Simulation summary

At the DFT-r2SCAN level, Sr2Ta2O7 [Cmcm] shows a formation energy of -3.33 eV/atom.
Experiment gives BaBi2O6 (PbSb2O6 type, P-31m) a band gap of 1.93 eV. According to DFT-HSE06, BaBi2O6 [Pnma] has a calculated band gap of 1.62 eV.
At the r2SCAN+rVV10 level, the (113) surface of Be2GeTe4 [P-42c] shows a surface energy of 0.53 J/m2.
As measured, GaTe0.5Se0.5 (alloy, monoclinic, C2/m) has a band gap of 1.8 eV (nanostructure, photoluminescence). At the HSE06+D3 level, ordered GaTe0.5Se0.5 [Pmma] shows a calculated band gap of 1.07 eV.
According to DFT-HSE06, MnTaO2N [Cc] has a calculated least direct gap of 2.81 eV.
According to DFT-r2SCAN, the neutral O vacancy in GdAuO3 [Pbcm] has a change of the net moment by a vacancy of 0.00 μB.
According to r2SCAN+rVV10, the (101) surface plane of CsLaY2F10 [I4/mmm] has a semilocal ionisation energy of 8.73 eV and a semilocal electron affinity of 1.47 eV.
At the DFT-r2SCAN level, the (01-1) surface plane of Li6Ca3MgP2N8 [P1] (remark: may be polar) shows a surface energy of 1.10 J/m2.
At the HSE06 with spin-orbit coupling level, K6Na3Al3Sb2As4 [Ibam] shows a share of Rashba's pattern in the conduction edge's spins in HSE06 of 0.00 %, a valley splitting of the valence edge in HSE06 of 0.000 meV and an excess of the least direct gap over the band gap with spin-orbit coupling in HSE06 of 0.09 eV.
At the r2SCANh level, TlCaSn2(SO4)6 [R3] shows a formation energy of -1.60 eV/atom.
At the r2SCAN+rVV10 level, Ba2PdH4 [Pnma] shows a bulk modulus of 35 GPa.
According to DFT-r2SCAN, Sc2ZrCo [Pnma] has a volume of 20.1 Å³/atom.
According to DFT-r2SCAN, Nb14O17 [Cmmm] has a formation energy of -2.35 eV/atom.
According to r2SCAN+rVV10, EuHg7GaP15 [Cm] (remark: the magnetic order is undecided) has a largest atomic moment of 6.82 μB, a magnetisation of 0.16 T, a size of the spin polarisation at Fermi level of 32 % and a lead of parallel spins over the best other order of 1 meV per magnetic atom.
According to r2SCAN+rVV10, Sc5B8Bi2 [P-6m2] has a magnetic moment of 0.00 μB/atom.
At the DFT-HSE06 level, LiYGeSe4 [Pnma] shows a calculated band gap of 1.88 eV.
According to DFT-r2SCAN, La10Bi8O27 [P1] has a bulk modulus of 62 GPa.
According to RPBE, the (10-12) surface of ScZrBi2 [P-6m2] has an adsorption energy of N by RPBE of -2.24 eV.
At the r2SCAN+U with 0 eV on Co level, CoVO4 [Cmcm] (element: O, u: Co 0) shows an energy of a vacancy of O in a face of 1.26 eV.
According to DFT-r2SCAN, Tm6Ni16Zn7 [Fm-3m] has a volume of 14.2 Å³/atom.
At the r2SCAN+rVV10 level, InGeAsO6 [P321] shows a bulk modulus of 218 GPa.
In experiments on ThO2 (Fm-3m), the formation enthalpy is -1227 kJ/mol (298.15 K, quoted from Huber et al.). According to r2SCAN+rVV10, ThO2 [P42/mnm] has a formation energy of -3.99 eV/atom.
At the HSE06+D3 level, As23Te2S24Br23 [P1] shows a magnetic moment of 0.00 μB/atom.
In experiments on MgMn2O4 (I41/amd), the volume is 10.88 Å³/atom (diffraction). According to DFT-r2SCAN, MgMn2O4 [I41/amd] has a volume of 10.8 Å³/atom.
According to DFT-r2SCAN, NaPd3 [Pm-3m] has a formation energy of -0.01 eV/atom.
In experiments on TiNiSi (Pnma), the volume is 13.19 Å³/atom (diffraction). According to DFT-r2SCAN, E-phase TiNiSi has a volume of 12.9 Å³/atom.
According to DFT-r2SCAN, Zr2SnO6 [P42/mnm] has a density of 5.80 g/cm³, an energy above competing phases of 66 meV/atom and a cohesive energy of 6.57 eV/atom.
According to r2SCAN+rVV10, Ta3W2Sb [P4/nmm] has a bulk modulus of 122 GPa.
According to DFT-r2SCAN, ZrZnGa22As24 [P1] has a shear modulus of 42 GPa and a Young's modulus of 105 GPa.
At the DFT-r2SCAN level, Hf2OsSi2 [C2/m] shows a bulk modulus of 190 GPa.
At the the study of a defect in DD-RSH-CAM (with r2SCAN's lattice and size correction) level, interstitial H in As2O5 [P21/c] shows a formation energy of interstitial H⁺ at the valence-band top, from H2 gas, by DD-RSH-CAM of -4.14 eV.
At the r2SCAN+rVV10 level, TiS5 [Cmcm] shows a formation energy of -0.67 eV/atom.